AuAlSnSe4 (I-4) was studied in r2SCAN, where its atomic volume equals 26.9 Å^3/atom. rhombohedral CS$_{14}$ (R-3m, no. 166) (biaxially strained by -1.5% in the (0001) plane) was studied in rVV10, where its atomic volume equals 24.9 Å^3/atom. Experimentally, unstrained CS14 (R-3m) has a volume of 25.30 Å³/atom (diffraction).